Calculated properties

GGA-PBE gives a 2D sheet of CaH₂O₂ a unit-cell parameter a of 3.630 Å, a thickness d from the bottommost to the topmost atom of 4.217 Å, a min. Ca–1NN distance of 2.385 Å and a largest Ca–ligand distance in the first coordination shell of 2.385 Å.
GGA-PBE predicts that CsHgIBr₂ in P4/mmm, tetragonal has a compression modulus of 21 GPa.
GGA-PBE predicts that La₂PtIn₅Ga₅ in I-4m2, tetragonal has a DOS near EF (about ±0.4 eV) of 0.365 states/eV per atom.
r²SCAN gives MnZn in Pm-3m, cubic (+2% equibiaxial strain in (110)) (remark: doubtful) an average volume per atom of 14.9 Å³ per atom. In the lab, unstrained MnZn (Pm-3m) shows a volume of 14.47 Å³/atom (diffraction).
r²SCAN gives ordered AlP₀.₈Sb₀.₁As₀.₁ in Pm, monoclinic a hole conductivity effective mass (directional harmonic mean) of 0.328 m_0.
GGA-PBEsol gives Ba₂LaNbO₆ in Pmm2, orthorhombic a density of 5.672 g/cm³, a mean nearest-neighbour (NN) spacing of 2.128 Å, a unit-cell parameter a of 4.068 Å, a cell parameter along the b axis of 7.949 Å, a unit cell dimension c of 5.455 Å and an average nearest-neighbor distance at the 5-coordinate La site of 2.313 Å.
GGA-PBE gives Ba2Ti2Co2As4O in I4/mmm (+2.4% biaxial strain in the (001) plane) an out-of-plane strain ε⊥ for the (001) orientation of -2.553 %.
revPBE predicts that Hf2TiMoSi4 in Pmmm (at 3 GPa) (remark: doubtful) has a DOS near EF (about ±0.2 eV) of 0.584 states/eV per atom.
CHGNet 0.3.0 (machine-learned potential) gives ordered Hf₀.₈Ti₀.₂N in I4/mmm, tetragonal (+0.5% equibiaxial strain in (001)) an average volume per atom of 11.4 Å³ per atom.
MACE-MPA-0 (machine-learned potential) predicts that HfTi₂N₃ in P-3m1, trigonal has a lowest zone-center optical phonon frequency (negative if imaginary) of 117.5 cm^-1.
GGA-PBEsol gives GaAlO3 in Cm (+1.6% uniaxial strain along [001]) a calculated Eg^dir of 3.261 eV. In experiments on GaAlO3 (alloy, R-3c), the band gap is 6.45 eV (film, XPS energy-loss onset).
HSE06 gives ordered Mo₀.₂₅W₀.₇₅S₂ in R3m, rhombohedral (-2.25% (0001) biaxial strain, out-of-plane dimension fixed) a calculated Eg^dir of 2.026 eV. In experiments on Mo0.25W0.75S2 (alloy, P63/mmc), the optical gap is 1.9 eV (1 layer, reflectance contrast at room temperature).